At the PBEsol level, Mn3Co in #221 (remark: doubtful) shows a polycrystalline P-wave velocity of 7.555 km s⁻¹, a transverse elastic wave velocity in the polycrystal of 4.157 km s⁻¹ and a Debye temperature from elastic constants of 636.5 K.

According to LDA, Ti2CN(11-20) in #166 (slab thickness = 6.0 Å) has a work function of 3.93 eV.

At the PBEsol level, the (010) surface of Ni2GaAs in Pmc21 (5.7 Å film) shows an average nearest-neighbor distance ⟨d_NN⟩ of 2.284 Å, a film thickness t from the outermost nuclear positions of 3.928 Å and a minimum nearest-neighbour distance of 2.227 Å.

Measurements on bulk LiInO2 (tetragonal, I41/amd) find a band gap of 4.0 eV (powder, UV-vis diffuse reflectance). According to PBE0@PBE, LiInO2(11-20) in #166 (slab thickness = 7.9 Å) has a theoretical band-gap energy of 3.72 eV.

At the PBEsol level, G-phase Hf6Ni16Ge7 shows an average DOS within approximately ±0.4 eV of the Fermi level of 0.597 states/eV per atom.

At the PBE level, Ti2NbN3(001) in #71 (slab thickness = 4.5 Å) (remark: doubtful: it includes the strain energy of another functional's geometry) shows a γ_surf of 2.62 J/m².

According to HSE03, LaAuO2(11-20) in #166 (slab thickness = 3.9 Å) has an ionization potential (IP) of 5.72 eV.

According to PBEsol, ReGe2(100) in #12 (slab thickness = 4.0 Å) has a work function of 4.64 eV.

According to LDA, a sheet of W2MoS5Se in #8 (1L nanosheet) has a theoretical band-gap energy of 1.69 eV.

At the WC level, V_Mg^{0} in MgZnO2 in #166 (simulation box of 32 atoms) shows a total spin magnetic moment of the cell of 1.992 μB and a largest single-site spin moment (m_max) of 0.209 μB.

According to PBEsol, Mo substituting for Hf in TiHfCN in R3m (1 in 7) has an average DOS within approximately ±0.4 eV of the Fermi level of 0.275 states/eV per atom.

According to PBE, Si substituting for N (site 1 of 2) in Sc2GaN3 in Immm (6.67% Si) (remark: doubtful: the moment doesn't fit the electron count, so bands are partly filled on this k-mesh) has a total spin magnetic moment of the cell of 0.703 μB and a largest single-site spin moment (m_max) of 0.125 μB.

At the PBEsol level, the (10-10) facet of cadmoselite (CdSe) (slab thickness = 11.2 Å) shows an average nearest-neighbor distance ⟨d_NN⟩ of 2.582 Å, a film thickness t from the outermost nuclear positions of 9.193 Å and a minimum nearest-neighbour distance of 2.517 Å.

Experimentally, BiCrO3 (C2/c) has an ordered moment of 2.55 μB (for Cr, by neutron diffraction). At the r2SCAN+rVV10 level, BiCrO3 in #155 shows a largest single-site spin moment (m_max) of 2.443 μB.

According to PBEsol, Pd2Ni3(100) in #12 (slab thickness = 3.7 Å) has a net spin moment of 0.62 Bohr magnetons per atom.

At the r2SCAN level, Ti_Mg^{0} in a sheet of MgTiO3 (simulation box of 30 atoms) shows a total spin magnetic moment of the cell of 2 μB.

At the MACE-MPA-0 (machine-learned potential) level, CrPI in #160 (remark: doubtful: it includes the strain energy of another functional's geometry) shows a ΔE_f of 0.07 eV per atom.

At the PBEsol level, La_Zr (site 2 of 2) in HfZr3O8 in #38 (1 out of 6) shows a total spin magnetic moment of the cell of 0.970 μB and a largest single-site spin moment (m_max) of 0.100 μB.

According to LDA, a vanadium-on-Hf substitution in HfS3 in #11 (doped at 1 in 8, biaxially strained by +1.5% in the (001) plane) has a total spin magnetic moment of the cell of 1 μB and a largest single-site spin moment (m_max) of 1.060 μB.

At the PBE level, CuSi2P3(11-20) in #156 (slab thickness = 5.6 Å) shows an average nearest-neighbor distance ⟨d_NN⟩ of 2.234 Å, a film thickness t from the outermost nuclear positions of 4.454 Å and a minimum nearest-neighbour distance of 2.141 Å.

According to r2SCAN+D3(BJ), a vanadium-on-W substitution (site 3 of 4) in W4S5Se3 in #6 (12.5% V doping) has a cell length a of 5.577 Å, a unit-cell parameter b of 3.222 Å, a lattice constant c of 12.58 Å, a mean dopant-site bond length (CN = 6) of 2.401 Å and a volumetric strain based on volume per atom of -0.738 %.

According to rev-vdW-DF2, V_Nb^{0} in 2H-NbS2 (in the niobium-rich limit, using a cell of 24 atoms) has an E_form of 5.68 eV.

According to PBE, InAlN2(11-20) in #160 (slab thickness = 5.0 Å) has a γ_surf of 1.51 J/m².

According to WC, the (010) surface of SnGeO4 in Cmmm (13.1 Å film) has an ionization potential (IP) of 7.39 eV.

At the LDA level, GeBi3SbTe7 in #156 shows a theoretical widest band gap in the vicinity of the Fermi level of 0.250 eV and a theoretical highest occupied to lowest unoccupied eigenvalue gap of 0.250 eV.

At the HSE06 level, Cd_Te^{0} in CdZnSeTe in #156 (simulation box of 36 atoms) shows a theoretical widest band gap in the vicinity of the Fermi level of 1.240 eV, a theoretical highest occupied to lowest unoccupied eigenvalue gap of 0.000 eV and a largest single-site spin moment (m_max) of 0.106 μB.

According to LDA, HfZrNbN3(010) in #44 (slab thickness = 4.5 Å) has a work function of 2.67 eV.

According to PBE, Pb_Ga in GaAl3O6 in #146 (1 out of 4) has a total spin magnetic moment of the cell of 0.961 μB and a largest single-site spin moment (m_max) of 0.238 μB.

At the PBE level, Pb_In (site 1 of 5) in In5Al3N8 in #156 (1 out of 15) shows a cell length a of 3.405 Å, a lattice constant c of 22.48 Å, a mean dopant-site bond length (CN = 4) of 2.241 Å and a volumetric strain based on volume per atom of 0.993 %.

At the PBEsol level, L10 CoNi(110) (slab thickness = 8.6 Å) shows a γ_surf of 2.81 J/m².

As measured, MgSnO3 (phase not stated) has an optical gap of 3.38 eV (film, direct allowed, spray-deposited from 1:1 Mg:Sn solution, annealed at 500 C, Tauc plot). At the PW91 level, Si_Sn in ilmenite-type MgSnO3 (1 out of 8) shows a theoretical widest band gap in the vicinity of the Fermi level of 2.898 eV and a theoretical highest occupied to lowest unoccupied eigenvalue gap of 2.898 eV.

At the PBE+D3(BJ) level, NbMoSe4 in #187 shows a cell length a of 3.347 Å and a lattice constant c of 12.58 Å.